Calculated properties

Formula, Symmetry, System, Theory, Lattice constant a [Å], Lattice constant c [Å], Density [g/cm³], Mean distance to the nearest neighbour [Å], Shortest distance from O to its first shell of neighbours [Å], Longest distance from O to its first shell of neighbours [Å], experiment
rhombohedral BaTiO3, R3m, -1% uniaxial strain along [0001], DFT-PBE, 5.754, 7.026, 5.767, 2.060, 1.877, 1.877, "unstrained BaTiO3 (R3m): a = 5.655, c = 6.955 Å (diffraction); unstrained BaTiO3 (tetragonal, P4mm): density 6.08 g/cm³ (293 K)"